First-principles data

SevenNet-0+D3(BJ) (machine-learned potential) run on tetragonal TaN (#109), -1% isotropic strain within the (001) plane finished: atomic volume = 11 Å³/atom [measured: unstrained TaN (P6/mmm): volume = 11.31 Å³/atom (diffraction)]
r2SCAN run on orthorhombic IrCu3Al8 (#21), +2% isotropic strain within the (001) plane finished: atomic volume = 15 Å³/atom
SevenNet-l3i5 (machine-learned potential) run on CoGa3 (P42/mnm), +2% uniaxial strain along [100] finished: atomic volume = 16 Å³/atom [measured: unstrained CoGa3 (P42/mnm): volume = 15.33 Å³/atom (diffraction)]
PBE run on rock-salt CuO, at 16 GPa finished: atomic volume = 9 Å³/atom [measured: CuO (C2/c) at ambient pressure: volume = 10.13 Å³/atom (diffraction)]
r2SCAN run on Ru2PtNiSi8 (R3m) finished: atomic volume = 15 Å³/atom
PBEsol run on β-GaAlO3, +1.6% strain applied along the [100] axis finished: atomic volume = 10 Å³/atom
r2SCAN run on orthorhombic Pb2SbVO6 (#38) finished: atomic volume = 18 Å³/atom
PBE run on orthorhombic KScSn2O6 (#25), +1.5% isotropic strain within the (010) plane finished: atomic volume = 14 Å³/atom
PBEsol run on orthorhombic TlTiOSe (#25) finished: atomic volume = 22 Å³/atom
GFN1-xTB (tight binding) run on orthorhombic ordered Ga0.75Al0.25As (#38), at 8 GPa finished: atomic volume = 21 Å³/atom
PBE run on V2S5 (P2/m), at 1.5 GPa finished: atomic volume = 22 Å³/atom
PET-OMAD-S (machine-learned potential) run on rhombohedral ordered CoGe0.25Si0.75 (#146), at 3 GPa finished: atomic volume = 11 Å³/atom